Crystal	Symmetry	System	Theory	Remark	Result	experimental value
SrAg2GaSn	Imm2	-	DFT (PBEsol)	-	lowest zone-center optical phonon frequency (negative if imaginary) 58.40 cm⁻¹	-
Cd5HgSe4Te2	Cm	neutral Te vacancy (next to 3 Cd and 1 Hg), 36-atom cell, from the pure elements	hybrid DFT (HSE06)	-	energy of formation 1.9 eV	-
Mn3NaO6	C2/m	(010) surface, 12.6 Å film	LDA+U	doubtful: it includes the strain energy of another functional's geometry	γ_surf 1.0 J/m2	-
GeI2	R-3m	free-standing 2D crystal, 1 layer	HISS	-	calculated band gap Eg 3.1 eV	bulk GeI2 (P-3m1): band gap = 2.59 eV (optical measurement)
Au6LaSi2	P4/mmm	neutral interstitial La, 36-atom cell	r²SCAN+D4	-	D(E) averaged from about 0.4 eV below to about 0.4 eV above EF 0.338 states/eV per atom	-
ordered Hf0.5Ti0.5Ni	R-3m	(11-20) surface, 4.1 Å film	r²SCAN+rVV10	-	E_vac − EF 3.8 eV	-
FeNiPd3Zr	R3m	-	r²SCAN-L	-	D(E) averaged from about 0.4 eV below to about 0.4 eV above EF 0.928 states/eV per atom; spin polarization near EF -52.59 %; maximum atom-resolved spin moment 3.079 μB	-
La3Ni2Si3	Cmcm	(110) surface, 7.6 Å film	r²SCAN+rVV10	-	γ_surf 1.5 J/m2	-
AgRb2S4Ta	Fddd	(010) surface, 13.5 Å film	HSEsol	doubtful: it includes the strain energy of another functional's geometry	γ_surf 0.2 J/m2	-
Ba2Ni3P8Pd	P-4m2	-	DFT (PBEsol)	-	Γ-point frequency of the computational cell's topmost phonon branch 470.3 cm⁻¹	-
GeY	Pnma	-	SOGGA	-	D(E) averaged from about 0.4 eV below to about 0.4 eV above EF 0.495 states/eV per atom	-
fluorite-type PtSn2	Fm-3m	Pb substituting for Sn, 1 in 16	rev-vdW-DF2	-	D(E) averaged from about 0.4 eV below to about 0.4 eV above EF 0.365 states/eV per atom	-
S2TaTe2Zr	P3m1	neutral Te monovacancy (next to 3 Ta), 24-atom cell, from the pure elements	DFT (r2SCAN)	doubtful: it includes the strain energy of another functional's geometry	energy of formation 1.4 eV	-
CGe5PbSi4Sn	R3	-	hybrid DFT (HSE06)	-	calculated band gap Eg 0.0 eV	-
F6LiRh	R-3	Fe-for-Rh substitution, 1 in 4	DFT (PBEsol)	doubtful	maximum atom-resolved spin moment 2.265 μB	-
Cu3Ge2Sc3Si	P-62m	-	hybrid DFT (HSE06)	-	D(E) averaged from about 0.2 eV below to about 0.2 eV above EF 0.114 states/eV per atom	-